Calculated properties

sidorenkite (Na3Mn(CO3)(PO4)) / r2SCAN+U / CBM effective mass 0.58 m0
Cs4CdZnPb2 [C2/m] / r2SCAN meta-GGA / atomic volume 46.7 A^3/atom
intermetallic Ni12CuGa3 [P4/mmm] / r2SCAN meta-GGA / average atomic basin volume of nickel from Bader analysis 11.0 Å3 / average atomic basin volume of copper from Bader analysis 10.6 Å3 / average atomic basin volume of gallium from Bader analysis 10.9 Å3
CaLa2Pd [Pnma] / r2SCAN meta-GGA / electron occupation of the 5d subshell per lanthanum atom 2.4 / DOS-weighted average of E − EF over occupied La 5d states -1.20 eV / electron occupation of the 4f subshell per lanthanum atom 0.1 / DOS-weighted average of E − EF over occupied La 4f states -1.64 eV / electron occupation of the 4d subshell per palladium atom 9.3 / DOS-weighted average of E − EF over occupied Pd 4d states -3.44 eV
Sc4SiCBi [Cmcm] / r2SCAN meta-GGA / formation enthalpy -0.78 eV atom⁻¹
cadmium chromium oxide (CdCrO4) [C2/m] / r2SCAN meta-GGA / atomic volume 14.6 A^3/atom [measured: volume = 14.51 Å³/atom (diffraction)]
cesium iron fluoride (CsFeF3) [C2/c] / HSE06 hybrid DFT / computed electronic band gap 4.05 eV
Li5AmO6 [C2/m] / r2SCAN meta-GGA / average atomic basin volume of lithium from Bader analysis 3.0 Å3 / average atomic basin volume of americium from Bader analysis 12.5 Å3 / average atomic basin volume of oxygen from Bader analysis 14.2 Å3
intermetallic BaMgGa3 [I-4m2] / r2SCAN meta-GGA (remark: metallic, and in good metals electrons carry most of the heat) / electronic thermal conductivity from the Wiedemann–Franz law at 300 K 22 W/m-K / Pugh's ratio B/G 1.36 / longitudinal wave velocity 4.24 km/s / transverse wave speed cT 2.58 km/s / Debye sound velocity vD 2.85 km/s / Debye characteristic temperature 296 K / theoretical minimum κL 0.63 W/m-K
yttrium indium gallium sulfide (YIn2GaS6) [C2/c] / r2SCAN+rVV10 / energy above the hull (EAH) 91 meV atom⁻¹ / energy of cohesion 4.23 eV atom⁻¹ / density 3.96 g/cm³
intermetallic Nb2NiRh3 [Cmmm] / r2SCAN meta-GGA / ρ × λ (worst axis) 15.2 ×10⁻¹⁶ Ω m²
iron gallium germanide (Fe5Ga3Ge2) [Cmcm] / r2SCAN meta-GGA / electron occupation of the 4s subshell per germanium atom 1.4 / DOS-weighted average of E − EF over occupied Ge 4s states -9.46 eV / electron occupation of the 4p subshell per germanium atom 3.0 / DOS-weighted average of E − EF over occupied Ge 4p states -4.16 eV